Computed values

Formula  Space group  Case  Theory  V/N [Å3/atom]  experimental value
monoclinic Ni3Fe3C2  C2  uniaxially strained by -3% along [001]  PET-OMat-S (machine-learned potential)  9.8  -
rock-salt AgBr  -  NaCl-type starting structure  DFT (PBEsol)  22.8  volume = 24.07 Å³/atom (diffraction)
GeSi3O8  C2  -2.4% biaxial strain in the (100) plane  rigid-ion Morse (force field)  13.8  -
hexagonal WO2  P63/mmc  -  rVV10  11.7  WO2 (P21/c): volume = 11.09 Å³/atom (diffraction)
trigonal AlGa2Sb3  P3m1  ordering with P3m1 symmetry, 33% of pairs unlike  DFT (PBE)  30.1  -
trigonal Sn2CoAu  P3m1  (0001) in-plane biaxial strain of +1.5%  PET-MAD-S 1.6 (machine-learned potential)  19.9  -
monoclinic RhSi  P21/c  (100) in-plane biaxial strain of -1.5%  PET-OMAD-S (machine-learned potential)  12.8  unstrained RhSi (P21/c): volume = 13.04 Å³/atom (diffraction)
tetragonal NbAlO4  P-4m2  P = 12 GPa  DFT (PBEsol)  9.2  -
Ga3AlN4  P3m1  +2% biaxial strain in the (0001) plane  PET-MAD-S 1.6 (machine-learned potential)  11.5  -
zinc-blende TcN  -  -  PET-MAD-S 1.6 (machine-learned potential)  11.9  -
tetragonal CdO  P4/nmm  -  r²SCAN+rVV10  13.3  CdO (Fm-3m): volume = 12.94 Å³/atom (diffraction)
monoclinic GaIn4P5  Cm  (010) in-plane biaxial strain of -1.5%  PET-OMat-S+D3(BJ) (machine-learned potential)  23.9  -
Co15Al4  P4/mmm  -3% biaxial strain in the (001) plane  MEAM (force field)  11.7  -
CsCl-type CoSi  Pm-3m  -  DFT (PBEsol)  10.4  -
monoclinic GaIn2ScN4  Cm  (001) in-plane biaxial strain of -1%  SevenNet-0 (machine-learned potential)  14.4  -
hexagonal PbMn6Ge  P-6m2  -  SevenNet-0 (machine-learned potential)  13.7  -
orthorhombic NbTa3S8  Pmm2  -  PBE+D3(BJ)  18.3  -
orthorhombic Ge2N2O  Cmc21  (001) in-plane biaxial strain of +1%  PET-MAD-S 1.6 (machine-learned potential)  14.0  unstrained Ge2N2O (Cmc21): volume = 13.68 Å³/atom (diffraction)
RuCo4Si10  R-3m  +1.5% uniaxial strain along [0001]  PET-OMat-S (machine-learned potential)  13.4  -
vacancy-ordered double perovskite Rb2SnBr6  Fm-3m  at 1 GPa  LAK  32.5  -
rhombohedral AlGaO3  R-3  (10-10) in-plane biaxial strain of -2.4%  DFT (PBE)  9.1  -
rhombohedral BiKO2  R-3m  P = 10 GPa  PET-MAD-S 1.6 (machine-learned potential)  15.6  BiKO2 (C2/c) at ambient pressure: volume = 18.92 Å³/atom (diffraction)
Ti2SiGe  Pmmm  -  DFT (PBE)  15.4  -
tetragonal CuCl  P4/nmm  -  DFT (PBEsol)  19.2  CuCl (P63mc): volume = 21.25 Å³/atom (diffraction)
Y3Ag4  R-3  -  PET-OMat-S (machine-learned potential)  23.4  -
cubic Bi2K  Fd-3m  (001) in-plane biaxial strain of +2.4%  PET-MAD-S 1.6 (machine-learned potential)  36.7  -
rhombohedral Sb  -  -  DFT (PBE)  31.8  volume = 30.20 Å³/atom (diffraction)
tetragonal Au2Mn  I4/mmm  (001) in-plane biaxial strain of +0.8%  rSCAN  16.8  -
orthorhombic SiO2  Ima2  -  non-SCC DFTB (tight binding)  16.8  SiO2 (P3221): volume = 12.56 Å³/atom (diffraction)
hexagonal Cr6YGe6  P6/mmm  uniaxially strained by +0.5% along [0001]  DFT (PBEsol)  13.9  -
Ni2Al  P-3m1  +1.5% uniaxial strain along [11-20]  SevenNet-0 (machine-learned potential)  11.6  -
orthorhombic InBiS2Te  Imm2  P = 4 GPa  DFT (PBE)  27.5  -